Simulation summary

SnZn$_{2}$GeP$_{4}$ (C2, monoclinic), ordered, space group C2 / HSE06 / theoretical band gap 1.95 eV
Na2AgAsS4 (I-4) / r2SCAN / theoretical band gap 1.49 eV
W$_{2}$Zr (P6$_{3}$/mmc, hexagonal) / BEEF-vdW / volume 18.8 Å³/atom; vs measured: W2Zr (Fd-3m): volume = 18.51 Å³/atom (diffraction)
Al$_{3}$GaN$_{4}$ (Imm2, orthorhombic) / PBEsol / volume 10.1 Å³/atom
Sn$_{2}$InNi$_{9}$ (P4/mmm, tetragonal) / MS0 / density of states within about 0.4 eV of the Fermi level 0.570 states/eV per atom / spin polarisation near the Fermi level -23.92 % / largest spin moment on one atom 0.507 μB
ZnNiMn$_{2}$C (P4/mmm, tetragonal) / PBEsol / elastic constant C13 105.3 GPa / elastic constant C33 384.6 GPa / elastic constant C44 76.85 GPa / largest spin moment on one atom 2.045 μB / magnetocrystalline anisotropy (positive for an easy axis) 0.244 meV/atom / magnetocrystalline anisotropy per volume (positive for an easy axis) 3.634 MJ/m³
Fe$_{4}$Si$_{3}$Ge$_{3}$ (C222, orthorhombic), under uniaxial strain of +0.75% in the [001] direction / r2SCAN / volume 12.6 Å³/atom
Al$_{3}$B$_{3}$Sb$_{4}$As$_{2}$ (P3m1, trigonal), biaxial ε$_{∥}$ = -2.4%, (0001) plane / r2SCAN+SOC / volume 21.0 Å³/atom